Computed values

compound & space group & case & experimental value & functional & remark & result \\
\hline
Rh & - & (110) surface slab, thickness ~13 Å, Ni replacing the outermost Rh atoms & - & DFT-PBEsol & - & mean density of states in a window of roughly ±0.2 eV centred on E$_{F}$ 1.549 states/eV per atom; spin polarization near the Fermi level -14.39 %; largest local spin magnetic moment μ$_{spin}$ 0.477 Bohr magnetons \\
D03 LaMg$_{3}$ & - & - & - & DFT-r2SCAN & - & VRH Poisson's ratio 0.203; isotropic aggregate V$_{P}$ 4.798 km/s; S-wave velocity of the polycrystalline material 2.928 km/s; Debye temperature from elastic wave velocities 324.0 K \\
half-Heusler BiCuMg & - & (110) face, 11.2 Å thick film & - & DFT-PBEsol & - & mean density of states in a window of roughly ±0.2 eV centred on E$_{F}$ 0.209 states/eV per atom \\
ordered GaAs$_{0.5}$Sb$_{0.5}$ & Pmc2$_{1}$ & (010) face, 14.6 Å thick film & - & PET-OMat-S (machine-learned potential) & - & surface formation energy 0.39 J/m² \\
ordered AgBr$_{0.5}$I$_{0.5}$ & R3m & (11$\bar{2}$0) face, 8.9 Å thick film & - & HSE06@PBE & - & calculated E$_{g}$ 2.83 eV \\
GaTeCl & Pnnm & - & - & r²SCAN+D3(BJ)-ATM & - & average electron effective mass 0.48 mₑ \\
ZnHg$_{3}$Se$_{2}$Te$_{2}$ & Cm & (010) face, 8.7 Å thick film & - & r²SCAN+rVV10 & - & EA 4.30 eV \\
Ir & - & substitutional cobalt impurity (Co$_{Ir}$), substituted fraction x = 1/27 & - & DFT-PBEsol & doubtful & energy of substitution 0.14 eV \\
ordered Sc$_{0.5}$In$_{0.5}$N & P3m1 & (11$\bar{2}$0) face, 7.1 Å thick film & - & PET-OMat-S+D3(BJ) (machine-learned potential) & - & surface formation energy 1.76 J/m² \\
NbVO$_{4}$ & I4$_{1}$md & neutral missing niobium atom (Va$_{Nb}$), 36-site supercell & - & DFT-r2SCAN & - & average outward displacement of the defect's nearest neighbors 0.166 Å; greatest distance moved by any host atom 0.306 Å \\
RuIr2 & P-3m1 & (0001) surface, 20.1 Å film & - & PW91 & - & mean density of states in a window of roughly ±0.2 eV centred on E$_{F}$ 1.022 states/eV per atom \\
ordered Hf$_{0.5}$Zr$_{0.5}$O$_{2}$ & P2$_{1}$/m & (010) face, 5.4 Å thick film & - & DFT-PBE & - & VBM depth below vacuum 6.55 eV \\
AgI & Fm-3m & (110) surface, 8.5 Å film & - & DFT-PBEsol & - & average nearest-neighbor distance ⟨d$_{NN}$⟩ 2.836 Å; height difference between the highest and lowest nuclei in the film 6.606 Å; min. internuclear distance 2.805 Å \\
Ga$_{2}$Al$_{2}$AsPSb$_{2}$ & Pm & - & - & PET-OMat-S (machine-learned potential) & - & Hill-averaged shear modulus G$_{H}$ 32.33 GPa; VRH Young's modulus 80.99 GPa; maximum zone-centre phonon frequency ω$_{max}$ of the modelled cell 360.8 cm^-1; mixing energy relative to AlGaPSb and AlGaAsSb in the Pm structure 2.591 meV per atom; VRH Poisson's ratio 0.252; empirically predicted hardness H$_{V}$ 4.882 GPa \\
Pd$_{6}$SiGe$_{2}$ & P$\bar{6}$ & - & - & DFT-r2SCAN & - & mean density of states in a window of roughly ±0.4 eV centred on E$_{F}$ 0.217 states/eV per atom \\
rock-salt EuO & - & - & ordered moment 6.9 μB (rock salt, for Eu) & DFT-r2SCAN & - & mean Fermi velocity ⟨v$_{F}$⟩ 1.542 10⁵ m/s; largest local spin magnetic moment μ$_{spin}$ 6.609 Bohr magnetons \\
rhombohedral CrCl$_{3}$ & - & - & optical gap 1.76 eV (single crystal, low-temperature absorbance) & DFT (LDA) & - & calculated E$_{g}$ 1.41 eV \\
4H-SiC & - & neutral interstitial oxygen atom (O$_{i}$), in-plane strain: -0.75% biaxial, plane: (0001), cell size: 32 atoms, μ_C at the C-rich limit & - & DFT-PBEsol & doubtful: it includes the strain energy of another functional's geometry & defect formation energy 0.84 eV \\
PbBi & P4/mmm & (110) surface, 10.0 Å film & - & r²SCAN+SOC & doubtful & mean density of states in a window of roughly ±0.2 eV centred on E$_{F}$ 0.579 states/eV per atom \\
cubic BAs & - & - & band gap 1.82 eV (cubic (zinc blende), single crystal, 300 K, UV-visible absorption) & HSE06@PBE & - & calculated maximum gap around the Fermi energy 1.850 eV; calculated ε(lowest unoccupied) − ε(highest occupied) 1.850 eV \\
CuRbTe & P4/nmm & zinc substitutional on copper (Zn$_{Cu}$), 25% Zn-doped, under +1% (001) epitaxial strain & - & HSEsol & doubtful & M$_{tot}$ per cell 0.250 Bohr magnetons; largest local spin magnetic moment μ$_{spin}$ 0.071 Bohr magnetons \\
RhPt & R-3m & (10-10) surface, 3.9 Å film & - & DFT-PBEsol & - & average nearest-neighbor distance ⟨d$_{NN}$⟩ 2.624 Å; height difference between the highest and lowest nuclei in the film 2.830 Å; min. internuclear distance 2.556 Å \\
tetragonal WSi$_{2}$ & - & (001) face, 11.8 Å thick film & - & DFT (LDA) & - & mean density of states in a window of roughly ±0.2 eV centred on E$_{F}$ 0.533 states/eV per atom \\
Zr$_{2}$HfSe$_{6}$ & R$\bar{3}$ & 2D sheet, layer count 1 & - & r²SCAN+D3(BJ) & - & VBM depth below vacuum 5.95 eV \\
Pd$_{4}$Co$_{3}$ & C2/m & - & - & DFT (LDA) & - & net magnetic moment μ 0.96 μB per atom \\
AuAsO$_{3}$ & C2/c & - & - & PBE+D3 & doubtful: it includes the strain energy of another functional's geometry & formation energy -0.63 eV atom⁻¹ \\
SnSe$_{2}$ & I$\bar{4}$2d & arsenic substitutional on selenium (As$_{Se}$), substituted fraction x = 1/20 & - & DFT (LDA) & - & M$_{tot}$ per cell 1 Bohr magnetons; largest local spin magnetic moment μ$_{spin}$ 0.323 Bohr magnetons \\
GaP & - & - & longitudinal speed of sound 6.32 km/s (298 K), transverse speed of sound 3.75 km/s, Debye temperature 450 K (zincblende, 0 K) & PBE+D3 & - & isotropic aggregate V$_{P}$ 5.994 km/s; S-wave velocity of the polycrystalline material 3.534 km/s; Debye temperature from elastic wave velocities 423.9 K \\
lonsdaleite (C) & P6$_{3}$/mmc & - & C (diamond, Fd-3m): shear modulus 530 GPa, Young's modulus 1100 GPa (bulk) & WC & - & Hill-averaged shear modulus G$_{H}$ 512.5 GPa; VRH Young's modulus 1100 GPa; elastic tensor component C$_{11}$ 1166 GPa; elastic tensor component C$_{12}$ 102.4 GPa; elastic tensor component C$_{13}$ 7.04 GPa; elastic tensor component C$_{33}$ 1300 GPa \\
γ-Ge$_{3}$N$_{4}$ & Fd$\bar{3}$m & - & Ge3N4 (phase not stated): static permittivity 6.5 (film) & r²SCAN+D3(BJ)-ATM & - & static ε$_{r}$ 14.6 \\
α-SnO & - & 2D sheet, number of layers: 3 & - & rev-vdW-DF2 & - & cleaving energy 0.42 J/m² \\
tetragonal ZrO$_{2}$ & - & (100) face, 14.3 Å thick film & bulk ZrO2 (tetragonal, P42/nmc): band gap 5.8 eV & revPBE & - & calculated E$_{g}$ 3.51 eV \\